CsMo2O3(PO4)2 (P21/c): calculated and measured properties

Volume: calculated: r2SCAN+U 15.67 Å³/atom | experiment: 15.27 Å³/atom (diffraction)